First-principles data

crystal; symmetry; system; functional; remark; result; measured
triclinic Cu2Ti3V(PO4)6; P1; -; r2SCAN+U; -; mean atomic volume 12.4 Å3/atom; -
rhombohedral CuGeAsS; R3m; -; r2SCAN; -; "shear modulus μ 40 GPa; tensile modulus 101 GPa"; -
Ru2FeSi; Fm-3m; -; r2SCAN; -; "spectral width of the hyperbolic region 0.00 eV; chroma in the L*a*b* color space 4; L* 78; a* value 2; CIELAB yellow-blue coordinate b* -4; plasma energy (minimum over polarisation directions) 4.65 eV"; -
tetragonal Sr2CoO4; I4/mmm; -; r2SCAN; the magnetic order is undecided; net magnetic moment μ 0.29 Bohr magnetons per atom; -
monoclinic RaMgCrF7; P2_1/c; -; r2SCAN+U; -; formation energy -3.66 eV/atom; -
hexagonal CaGa2P2; P6_3/mmc; -; r2SCAN; -; "phononic thermal conductivity κph parallel to the crystallographic a axis at 300 K from the BTE at the r2SCAN level 10.76 W/(m K); lattice contribution to the thermal conductivity along b at 300 K (Boltzmann transport, r2SCAN meta-GGA) 10.76 W/(m K); c-axis κ_lat at 300 K from first-principles Boltzmann transport (r²SCAN) 7.80 W/(m K); phonon mean free path at 50% cumulative lattice thermal conductivity at 300 K (BTE, r2SCAN) 47.3 nm; isotropic average of the lattice thermal conductivity tensor at 300 K without isotopic disorder (phonon Boltzmann equation, r2SCAN meta-GGA) 10.02 W/(m K); four-phonon (4ph) share of scattering among the phonons responsible for heat transport at 300 K from the Peierls–Boltzmann equation in r2SCAN 4.8 %"; -
hexagonal Pr3Co13B2; P6/mmm; -; r2SCAN+DMFT at 600 K with a fixed double counting; -; "resistivity change with the assumed scattering rate scaled by 0.1 26 %; electronic thermal conductivity κe in the paramagnetic state at 600 K from DMFT 16.1 W/(m K)"; -
orthorhombic NdRhCu; Imma; -; r2SCAN; -; "mass per unit volume 9.65 g/cc; decomposition energy ΔEd (compound minus competing phases) 20 meV atom⁻¹; D(EF) 0.29 per eV per atom"; -
rhombohedral YGeTe3; R-3; -; HSE06+D3; -; "maximum phonon frequency ω_max at Γ (HSE06, no NAC) 305 cm-1; strongest IR line intensity normalized to the sum of all IR intensities, calculated with HSE06 67 %; IR intensity of the strongest mode (HSE06) 519 km/mol per formula unit; volume-normalized sum of all IR mode intensities calculated with HSE06 4.94 km/mol per Å³; wavenumber of the most intense infrared band calculated with HSE06 147 cm-1"; -
trigonal Al2WO6; P-31m; -; HSE06; -; "calculated minimum direct band gap 4.36 eV; calculated band gap with SOC 3.81 eV; mass per unit volume 6.67 g/cc; decomposition energy ΔEd (compound minus competing phases) 71 meV atom⁻¹"; -
orthorhombic CaCu2In; Pmma; -; r2SCAN; -; B0 65 GPa; -
monoclinic LiFeSi; P2_1/m; -; r2SCAN; -; "largest atomic magnetic moment 2.26 μB; Js 0.00 T; absolute spin polarisation at the Fermi level 0.00 %"; -
Zr5Os; C2/m; (100) surface; r2SCAN; -; surface energy γ 1.55 J/m²; -
orthorhombic Sm3Mg4Ga4; Immm; -; r2SCAN; -; "mass per unit volume 5.57 g/cc; decomposition energy ΔEd (compound minus competing phases) 12 meV atom⁻¹; D(EF) 0.28 per eV per atom"; -
K3OI; Pm-3m; -; r2SCAN; -; B0 22 GPa; -
monoclinic Cu2InAlSe2S2; C2; -; phonons at Γ and the response to a field (r2SCAN); -; "AMSET input static dielectric constant ε0 10.2; effective POP energy 32 meV"; -
orthorhombic NiSO4; Cmcm; -; Boltzmann equation in r2SCAN+U; -; "coherence fraction κC/κL at 300 K (r2SCAN+U, BTE) 2.09 %; r2SCAN+U BTE mode-averaged phonon linewidth normalized by frequency at 300 K 1.22 %"; -
orthorhombic LaTi2N2; Immm; -; r2SCAN; -; formation energy -1.52 eV/atom; -
monoclinic Zr3Sn4Sb2; C2; -; r2SCAN; -; "mass per unit volume 8.04 g/cc; decomposition energy ΔEd (compound minus competing phases) 20 meV atom⁻¹; cohesion energy 4.40 eV/atom; D(EF) 0.33 per eV per atom"; -
orthorhombic CdSbS2Cl; Pnma; -; AMSET (on r2SCAN's bands); -; "photodiode electron mobility μn 25.3 cm²/Vs; photodiode hole mobility μh 2.9 cm²/Vs"; -
La3Mg7Ir4; C2/m; -; r2SCAN; -; "mean interband contribution to Im ε between 800 and 2500 nm 43.5; volume-normalized absorption cross-section of a small spherical particle in water, averaged over λ = 700–1350 nm 5.1 μm² per μm³; volume-normalized absorption cross-section of a small spherical particle in water, averaged over λ = 400–700 nm 15.9 μm² per μm³"; -
hawleyite (CdS); -; -; HSE06; -; mean atomic volume 25.5 Å3/atom; volume 24.81 Å³/atom (diffraction)
tetragonal Ag2GaBSe4; I-4; -; r2SCAN; -; calculated bandgap 1.33 eV; -
orthorhombic LuCu6In6; Immm; -; r2SCAN, from the optical spectrum; -; plasma frequency of the conduction electrons 5.33 eV; -